DFT-LDA gives spinel cadmium selenochromite in Fd3̄m, cubic (remark: doubtful: the gap is so narrow that the bands may be crossed or inverted) a calculated electronic band gap of 0.04 eV. Experimentally, CdCr2Se4 (Fd-3m) has a band gap of 1.16 eV (20 K).
r2SCAN meta-GGA predicts that Sn₃GeO₄ in P2₁, monoclinic (-1% biaxial strain parallel to (010)) has a calculated electronic band gap of 1.67 eV.
GGA-PBEsol gives cubic sodium tetraselenophosphate in I4̄3m, cubic a calculated electronic band gap of 0.98 eV.
AM05 predicts that Zn₂SeTe in R3̄m, rhombohedral has a calculated electronic band gap of 0.00 eV. Experimentally, ZnSe0.5Te0.5 (alloy, F-43m) has a band gap of 2.12 eV.
HSE06@PBE predicts that Zn₄S₃O in Cm, monoclinic (+2.4% biaxial strain parallel to (010)) has a calculated electronic band gap of 1.57 eV.
HSE06@PBE gives Mg3Zn5O8 in Pm a calculated electronic band gap of 3.40 eV.
rSCAN predicts that ScMg₂Se₃F in P6̄m2, hexagonal (-3% biaxial strain parallel to (0001)) has a calculated electronic band gap of 1.62 eV.
GGA-PBE predicts that a nanosheet of AlB₃N₂P₂ (-3% equibiaxial in-plane strain) has a calculated electronic band gap of 1.06 eV.
GW (G0W0@LDA) gives hafnium(IV) oxide in P4₂/mnm, tetragonal (same cell size and shape as TiO₂) a calculated electronic band gap of 6.15 eV. In the lab, unstrained HfO2 (phase not stated) shows a band gap of 5.78 eV.
r2SCAN meta-GGA gives orthorhombic perovskite calcium titanium trioxide a calculated electronic band gap of 2.89 eV. Experimentally, it has a band gap of 3.5 eV (powder).
HSE06@PBE gives InGa₃Al₂N₆ in P3m1, trigonal ((0001)-plane biaxial strain: -2.25%, cell clamped out of plane) a calculated electronic band gap of 2.21 eV.
r2SCAN meta-GGA gives yttrium orthoscandate in Pm3̄m, cubic a calculated electronic band gap of 2.85 eV. Experimentally, YScO3 (amorphous) has a band gap of 6.0 eV (film).
GFN1-xTB (tight binding) predicts that TiSi₄C₅ in P3m1, trigonal has a calculated electronic band gap of 0.56 eV.
HSE06@PBE gives In2AlGaO6 in R3 a calculated electronic band gap of 3.47 eV.
mBJ predicts that strontium titanium trioxide in R3m, rhombohedral (same cell size and shape as BaTiO₃) has a calculated electronic band gap of 3.30 eV. In experiments on unstrained SrTiO3 (perovskite), the band gap is 3.2 eV (indirect, approximate).
revTPSS gives Pb₆S₅Se in C2/m, monoclinic (+1.5% biaxial strain parallel to (001)) a calculated electronic band gap of 0.29 eV.
GGA-PBE predicts that HfZrN₂F₂ in P4̄m2, tetragonal (+2% [110] uniaxial strain) has a calculated electronic band gap of 3.25 eV.
HSE06@PBE gives K₂GeAs₂ in Ibam, orthorhombic (+3% biaxial strain parallel to (001)) a calculated electronic band gap of 1.48 eV.
HSE06@PBE predicts that Na₂HgO₂ in I4/mmm, tetragonal ([100]–[001] shear strain: +3.6%) has a calculated electronic band gap of 3.19 eV.
r2SCAN meta-GGA gives TiVC in P3m1, trigonal a calculated electronic band gap of 0.00 eV.
PBE+D3(BJ) gives B3 aluminum monophosphide a calculated electronic band gap of 1.57 eV. Experimentally, it has a band gap of 2.5 eV (300 K).
HSE06@PBE gives SnGe3S4 in Pm a calculated electronic band gap of 1.49 eV. In the lab, Ge0.75Sn0.25S (Pnma) shows a band gap of 1.4 eV (nanostructure, diffuse reflectance).
AM05 gives In₃AlB₂P₆ in Cm, monoclinic (at 2.5 GPa) (remark: doubtful: the gap is so narrow that the bands may be crossed or inverted) a calculated electronic band gap of 0.03 eV.
GGA-PBE predicts that Y₂MgSe₄ in Fd3̄m, cubic has a calculated electronic band gap of 1.32 eV.
HSE06 hybrid DFT predicts that Bi₃Te₂Se in P3̄m1, trigonal (same cell size and shape as Bi₃Te₂S) (remark: doubtful: the step to a band edge, which was taken from another method's bands, may not hold here) has a calculated electronic band gap of 0.00 eV.
HSE06@PBE gives Ba₂LaSbO₆ in R3̄, rhombohedral (remark: doubtful: the k-points may have missed a band edge, or a crossing of bands) a calculated electronic band gap of 5.93 eV.
DFT-LDA gives Ca₂HfSnO₆ in Fm3̄m, cubic a calculated electronic band gap of 3.39 eV.
HSE06@PBE predicts that MgZnSe2 in P3m1 has a calculated electronic band gap of 2.80 eV.
r2SCAN meta-GGA gives scandium orthoaluminate in C2/c, monoclinic (at 12 GPa) a calculated electronic band gap of 4.60 eV.
PBE0 predicts that MgHgSeTe in Pmm2, orthorhombic (same cell size and shape as MgMnSeTe) has a calculated electronic band gap of 1.94 eV.
SCAN predicts that AlInN₂ in R3̄m, rhombohedral has a calculated electronic band gap of 2.42 eV. In experiments on Al0.5In0.5N (alloy, wurtzite, P63mc), the optical gap is 2.56 eV (film, sputtered on sapphire, degenerate n-type 10^20-10^21 cm-3, Burstein-Moss shifted).
HSE06@PBE gives rhombohedral lanthanum aluminium oxide in R3̄c, rhombohedral a calculated electronic band gap of 5.72 eV. Experimentally, it has a band gap of 5.6 eV (perovskite).